Simulation summary

compound  space group  system  experimental value  functional  calculated direct band gap [eV]
ZrO2  Pca21  -  ZrO2 (monoclinic, P21/c): smallest direct gap = 5.3 eV (electron energy loss spectroscopy)  r²SCAN  4.527
hexagonal ordered AlSe0.5S0.5  P-6m2  biaxially strained by +1.5% in the (0001) plane  -  r2SCAN+D3(BJ)  2.674
SnSiC2  P3m1  on the lattice of PbSiC2  -  HSE06@PBE  2.432
rhombohedral MgPbS2  R3m  -  -  PBEsol  1.674